First-principles data

Compound  Symmetry  Case  Functional  Remark  Result  measured
CuAgCdGeS3Se  P1  -  BEEF-vdW  -  volume 23.3 Å³/atom  -
Cu3Ir  I4/mmm  -  PBEsol  -  elastic Debye temperature 319.5 K  -
CdF2H2O2Sr  Pm, #6  -  PBEsol  -  energy of formation -2.09 eV/atom  -
carborundum  Imm2, #44  pressure: 2 GPa  PBEsol  without LO-TO splitting  top optical phonon 931 cm-1  SiC (3-layer polytype, F-43m) at ambient pressure: highest zone-centre phonon 795 cm⁻¹ (Raman)
In2MgSe6Zn2  P1, #1  +2% biaxial strain parallel to (100), zero out-of-plane strain  optB86b-vdW  -  theoretical band gap 0.91 eV  -
Al2HfMn3  P4/mmm, #123  -  r2SCAN  -  net moment 1.53 μB/atom  -
CdI2-type hafnium(IV) selenide  -  -  HSE06+D3(BJ)  -  theoretical band gap 1.18 eV  band gap 1.1 eV
AgCa2FeO6  R-3, #148  -  r2SCAN  without LO-TO splitting  top optical phonon 591 cm-1  -
CaPdSi  P4/nmm, #129  -  PBEsol+DMFT  -  theoretical band gap 0.00 eV  -
HfPtSi  Pnma, #62  -  PBEsol  -  shear modulus (Hill average) 111.2 GPa; Young's modulus (Hill average) 283.6 GPa; Poisson's ratio (Hill average) 0.275; longitudinal speed of sound in a polycrystal 5.036 km/s; transverse speed of sound in a polycrystal 2.807 km/s; elastic Debye temperature 371.2 K  -
Cu2GaInS4  I-4, #82  -  HSE06  doubtful: it includes the strain energy of another functional's geometry  energy of mixing from CuInS2 and CuGaS2 in the I-42d structure 2.461 meV/atom  -
CaY3Pt4Cd2  C2  -  mTASK  -  theoretical band gap 0.00 eV  -